DFT results

rock-salt CaO [Fm-3m] | hybrid DFT (HSE06) | atomic volume: 14 A^3/atom [expt.: volume = 13.91 Å³/atom (diffraction)]
rhombohedral AlCdSbTe [R3m, rhombohedral] | r2SCAN+rVV10 | atomic volume: 32 A^3/atom
PtSnSi [R-3m] | DFT (PBEsol) | atomic volume: 20 A^3/atom
alpha-cristobalite SiO2 [P41212] | DFT (r2SCAN) | atomic volume: 14 A^3/atom [expt.: volume = 14.40 Å³/atom (338 K, diffraction)]
trigonal InGeTe3 [P-31m, trigonal] | r2SCAN+rVV10 | atomic volume: 32 A^3/atom